Task: estimate the MACE-MPA-0 (machine-learned potential) result for tetragonal La$_3$MgY$_2$ (#123).
Answer: volume per atom 33.9 Å3/atom

Q: What does HSEsol give for orthorhombic Nb$_5$Ti (1 0 0) (#65) (6.9 Å thick layer)?
A: The electron work function is 4.80 eV.

Task: estimate the MS-B86bl result for a Ga atom occupying a Nb lattice site ($\mathrm{Ga_{Nb}}$) in trigonal NbS (#156) (site fraction 1/18) (remark: doubtful: it includes the strain energy of another functional's geometry).
Answer: energy of substitution 2.09 eV

Task: estimate the r2SCAN meta-GGA result for a neutral P interstitial in Zr3Pd4P4 (Immm) (33-atom cell, from the pure elements) (remark: doubtful: the cell, or its vacuum, may be too small for this result).
Answer: defect formation energy 1.51 eV

Task: estimate the HISS result for the (100) surface of SnGeSSe (Pmmn) (8.0 Å film).
Answer: ionisation energy 5.15 eV

Q: What does AM05 give for orthorhombic Al$_3$Sr$_2$ (#63)?
A: The D(E) averaged from about 0.4 eV below to about 0.4 eV above E$_F$ is 0.676 states/eV per atom.

Task: estimate the HISS result for monoclinic Al$_5$Co$_6$Ga$_3$ (#6).
Answer: D(E) averaged from about 0.4 eV below to about 0.4 eV above E$_F$ 0.432 states/eV per atom

Q: What does r2SCAN meta-GGA give for orthorhombic OZnZr$_3$ (1 1 0) (#63) (6.5 Å thick layer)?
A: The surface energy σ is 1.90 J/m2.

Task: estimate the r²SCAN+D3(BJ) result for orthorhombic MoSeTe (#58).
Answer: m$_e$* 0.52 mₑ

Q: What does DFT (PBEsol) give for a Pd atom occupying a Cu lattice site ($\mathrm{Pd_{Cu}}$) in monoclinic Cu$_2$GeTe$_3$ (#8) (site fraction 1/10)?
A: The energy of substitution is -0.07 eV.

Q: What does DFT (PBEsol) give for a neutral Eu vacancy in EuHg (Pm-3m) (32-atom cell) (remark: doubtful)?
A: The D(E) averaged from about 0.4 eV below to about 0.4 eV above E$_F$ is 3.074 states/eV per atom.

Q: What does PBEsol+DMFT give for orthorhombic MnSe (#25)?
A: The largest paramagnetic-state d-shell local moment at long times is 4.773 Bohr magnetons and the highest instantaneous on-site magnetic moment of the d electrons is 4.796 Bohr magnetons.

Q: What does HSE06 hybrid DFT give for rhombohedral Ag$_3$Ca$_4$Rh (10-10) (#166) (5.8 Å thick layer)?
A: The theoretical energy band gap is 0.00 eV.

Q: What does DFT (PBEsol) give for monoclinic N$_2$S$_2$Sr$_5$ (0 1 0) (#12) (4.9 Å thick layer)?
A: The surface energy σ is 0.58 J/m2.

Task: estimate the r2SCAN meta-GGA result for tetragonal Au$_4$Cu$_5$Pt (#123).
Answer: unit-cell parameter a 2.816 Å, c-axis length 18.03 Å, mass per unit volume 15.11 g/cm³, nearest-neighbor distance averaged over all atoms 2.676 Å and min. internuclear distance 2.620 Å

Task: estimate the DFT-LDA result for the (010) surface of Bi2InS4I (C2/m) (3.9 Å film) (remark: doubtful: it includes the strain energy of another functional's geometry).
Answer: surface energy σ 0.36 J/m2

Q: What does r2SCAN meta-GGA give for Ge2Bi2Se5 (Cm)?
A: The theoretical energy band gap is 0.47 eV.

Q: What does HSE06 hybrid DFT give for a Sb atom occupying a Pb lattice site ($\mathrm{Sb_{Pb}}$) in a sheet of CaCl$_2$O$_2$Pb$_2$ (site fraction 1/10)?
A: The theoretical width of the largest electronic gap close to E$_F$ is 2.293 eV, the theoretical electronic gap between occupied and empty levels is 1.661 eV and the net magnetic moment of the simulation cell (spin only) is 1 Bohr magnetons.

Q: What does r2SCAN meta-GGA give for Sc12SbAsSe10 (C2/m)?
A: The volume per atom is 20.9 Å3/atom.

Task: estimate the r²SCAN+D3(BJ)-ATM result for a neutral Na interstitial in Na2MoF6 (P-31m) (27-atom cell, from the pure elements) (remark: doubtful: it includes the strain energy of another functional's geometry).
Answer: defect formation energy -2.26 eV

Task: estimate the r2SCAN meta-GGA result for rhombohedral Ag$_4$AlMg$_3$ (#166).
Answer: unit-cell parameter a 4.612 Å and c-axis length 22.66 Å

Q: What does HSEsol give for a sheet of HgGaTeI (P3m1) (2 layers)?
A: The theoretical lowest direct bandgap is 1.679 eV and the orientationally averaged effective hole mass (harmonic average) is 3.178 mₑ.

Task: estimate the SCAN+rVV10 result for a Bi atom occupying a Ge lattice site ($\mathrm{Bi_{Ge}}$) (5-fold site) in monoclinic Ge$_4$La$_3$Pd$_4$ (#12) (site fraction 1/12) (remark: doubtful: it includes the strain energy of another functional's geometry).
Answer: energy of substitution 0.76 eV

In the lab, Zr (Im-3m) shows a volume of 23.72 Å³/atom (diffraction).
Task: estimate the EAM (force field) result for fcc Zr.
Answer: volume per atom 23.4 Å3/atom

Task: estimate the r2SCAN meta-GGA result for the (101) surface of WRh3Al2 (P4/mmm) (11.0 Å film).
Answer: theoretical energy band gap 0.00 eV

When bulk MgMoO4 (C2/m) is measured, the band gap is 4.97 eV (single crystal, optical absorption edge).
Task: estimate the HISS result for wolframite-type MgMoO$_4$ (0 0 1) (9.8 Å thick layer).
Answer: theoretical energy band gap 5.36 eV

Q: What does mBEEF give for tetragonal InMgSc$_6$ (#123)?
A: The D(E) averaged from about 0.4 eV below to about 0.4 eV above E$_F$ is 1.402 states/eV per atom.

Task: estimate the rVV10 result for a sheet of alpha-ZrNCl (Pmmn) (1 layer).
Answer: m$_e$* 0.37 mₑ

Q: What does HSE06 hybrid DFT give for YSc2Al6 (P6/mmm)?
A: The D(E) averaged from about 0.2 eV below to about 0.2 eV above E$_F$ is 0.311 states/eV per atom.

Q: What does rev-vdW-DF2 give for orthorhombic Mo$_2$NbSe$_8$Ti (#25)?
A: The D(E) averaged from about 0.4 eV below to about 0.4 eV above E$_F$ is 0.615 states/eV per atom.

Q: What does PBEsol+DMFT give for trigonal Al$_2$C$_2$CrZr$_3$ (#156)?
A: The largest paramagnetic-state d-shell local moment at long times is 1.043 Bohr magnetons and the highest instantaneous on-site magnetic moment of the d electrons is 2.252 Bohr magnetons.

Task: estimate the HSE06 hybrid DFT result for orthorhombic GeMn$_2$O$_4$ (0 1 0) (#55) (4.6 Å thick layer) (remark: not the ground state).
Answer: surface energy σ 1.10 J/m2